DFT results

When Ac3Ir (R-3m) is calculated with r²SCAN, the largest atomic moment is 0.13 μB, the magnetisation is 0.02 T, the size of the spin polarisation at Fermi level is 0.0 % and the lead of parallel spins over the best other order is 5 meV per magnetic atom.

When BaTi₂O₅ (#62) is calculated with HSE06, the calculated band gap is 4.50 eV. Experimentally, BaTi2O5 (C2) has a band gap of 3.4 eV (single crystal, optical absorption edge).

When LiCa2BC2 (P42/mnm) is calculated with r²SCAN, the highest vibration at Γ, without the longitudinal shift is 1286 cm⁻¹, the frequency of the strongest infrared line is 1286 cm⁻¹, the share of the strongest infrared line in the strength of all is 50 %, the strength of the strongest infrared line is 4109 km/mol per formula unit and the strength per volume of all the infrared lines is 89.32 km/mol per Å³.

When KMgRhF6 (Pna21) is calculated with the Bethe-Salpeter equation (on r²SCAN's bands), the height of the lowest singlet exciton above the lowest triplet is 585.6 meV, the binding energy of the lowest singlet exciton by the Bethe-Salpeter equation is 4.555 eV and the separation of the lowest singlet from the first that isn't dark is 3466 meV.